Computed values

Formula, Symmetry, Case, measured, Functional, V/N [Å³ per atom]
TaCuAl2, "I4/mmm, no. 139", -, -, PET-OMat-S (machine-learned potential), 15
LiOH, P4/nmm, +1% biaxial strain in the (001) plane, unstrained LiOH (P4/nmm): volume = 9.08 Å³/atom (diffraction), PBE+D3(BJ), 8